First-principles data

crystal, space group, case, theory, result, measured
ordered AlP0.5Sb0.5, R3m, at 3 GPa, GW (G0W0 from r²SCAN), calculated smallest direct gap 1.413 eV, -
ordered Cd0.25Zn0.75Se, P-43m, on the lattice of MgZn3Se4, hybrid DFT (HSE06), calculated smallest direct gap 2.163 eV, "Cd0.25Zn0.75Se (alloy, F-43m): band gap = 2.46 eV (film, 15 K, photoluminescence)"
half-Heusler ZrRuTe, -, -, TASK, calculated smallest direct gap 1.867 eV, -
Rb2LaScS4, P2/m, -, DD-RSH-CAM+SOC, calculated smallest direct gap 3.681 eV, -
BaMgAsH, P4/nmm, -, hybrid DFT (HSE06), calculated smallest direct gap 2.103 eV; hole mass (harmonic mean over directions) 0.601 m_e; shear modulus (Hill average) 26.50 GPa; Young's modulus (Hill average) 64.63 GPa; elastic constant C11 94.30 GPa; elastic constant C12 12.36 GPa, -
MgSiO3, R32, -, hybrid DFT (HSE06), calculated smallest direct gap 7.464 eV; hole mass (harmonic mean over directions) 2.541 m_e, "MgSiO3 (enstatite, Pbca): band gap = 8.8 eV (300 K, normal-incidence specular reflectance)"
GaVO4, F-43m, -, hybrid DFT (HSE06), calculated smallest direct gap 5.567 eV, -
InAl3PAs3, Pmm2, -, hybrid DFT (HSE06), calculated smallest direct gap 2.041 eV, -
Cs3RbAu2P2, Pm, -, PBEsol+D3(BJ), calculated smallest direct gap 0.684 eV, -
Heusler TiRu2Sn, Fm-3m, -, hybrid DFT (HSE06), calculated smallest direct gap 0.718 eV, -
AgHg2BTe4, I-4, -, mBJ, calculated smallest direct gap 0.413 eV, -
Li3BrICl, Cc, -0.75% biaxial strain in the (100) plane, GLLB-SC, calculated smallest direct gap 7.582 eV, -
CaSc2O4, P21/m, -, hybrid DFT (HSE06), calculated smallest direct gap 5.672 eV, -
chalcopyrite ZnSiN2, -, "+2% biaxial strain in the (110) plane, other dimensions held", HISS, "calculated smallest direct gap 5.508 eV; energy relative to the unstrained cell 13.68 meV/atom; mean in-plane stress, positive in tension 10.43 GPa", -
AcAg2BS4, I222, -2.4% uniaxial strain along [100], hybrid DFT (HSE06), calculated smallest direct gap 1.554 eV, -
AlBP2, R3m, at 1.5 GPa, r²SCAN-L, calculated smallest direct gap 1.722 eV, -